DFT results

DFT-r2SCAN run on Tl2Pd5Se6 (R-3m) finished: net magnetization = 0.00 Bohr magnetons per atom
DFT-r2SCAN run on Sr2Mg4Si3 (P-62m) finished: net magnetization = 0.00 Bohr magnetons per atom
DFT-r2SCAN run on NaH3F4 (R32) finished: net magnetization = 0.00 Bohr magnetons per atom
DFT-PBE run on CrCoPt2 (P4/mmm) finished: net magnetization = 0.29 Bohr magnetons per atom
DFT-r2SCAN run on GeO2 (Pa-3) finished: net magnetization = 0.00 Bohr magnetons per atom
r2SCAN+rVV10 run on SrGeSe2 (Cc) finished: net magnetization = 0.00 Bohr magnetons per atom
r2SCAN+rVV10 run on Rb2HgCl4 (P4/mmm) finished: net magnetization = 0.00 Bohr magnetons per atom
r2SCAN+rVV10 run on K2Pd3Te4 (R-3m) finished: net magnetization = 0.00 Bohr magnetons per atom
r2SCAN+rVV10 run on KTlCl2 (P4/mmm) finished: net magnetization = 0.00 Bohr magnetons per atom
DFT-r2SCAN run on YMgNi (Cmcm) finished: net magnetization = 0.00 Bohr magnetons per atom
r2SCAN+rVV10 run on iron germanium telluride (P63/mmc) finished: net magnetization = 1.16 Bohr magnetons per atom; vs experimental value: saturation moment per atom = 0.7391 μB (2 K, vibrating-sample magnetometry)
r2SCAN+rVV10 run on Bi3Te2S (P-3m1) finished: net magnetization = 0.00 Bohr magnetons per atom
DFT-r2SCAN run on KLaHf2O6 (R3) finished: net magnetization = 0.00 Bohr magnetons per atom
r2SCAN+rVV10 run on Cs2TlBiI6 (R-3) finished: net magnetization = 0.00 Bohr magnetons per atom
r2SCAN+rVV10 run on dipotassium monoxide (P-3m1) finished: net magnetization = 0.00 Bohr magnetons per atom
DFT-r2SCAN run on BaCdSnAs (P4/nmm) finished: net magnetization = 0.00 Bohr magnetons per atom
r2SCAN+rVV10 run on CsSrAs (Pnma) finished: net magnetization = 0.00 Bohr magnetons per atom
DFT-r2SCAN run on SrTl2Bi (P4mm) finished: net magnetization = 0.00 Bohr magnetons per atom
r2SCAN+rVV10 run on Li2Sr2SbP (P-6m2) finished: net magnetization = 0.00 Bohr magnetons per atom
DFT-r2SCAN run on suolunite (Ca2Si2O5(OH)2·H2O) finished: net magnetization = 0.00 Bohr magnetons per atom
r2SCAN+rVV10 run on Dy3CuSiSe7 (P63) (remark: 4f moments left out) finished: net magnetization = 0.00 Bohr magnetons per atom
DFT-r2SCAN run on TiIrGe (Pnma) finished: net magnetization = 0.00 Bohr magnetons per atom
r2SCAN+rVV10 run on RbKPdTe2 (Imm2) finished: net magnetization = 0.00 Bohr magnetons per atom
DFT-PBEsol run on LiAl2 (P4/nmm) finished: net magnetization = 0.00 Bohr magnetons per atom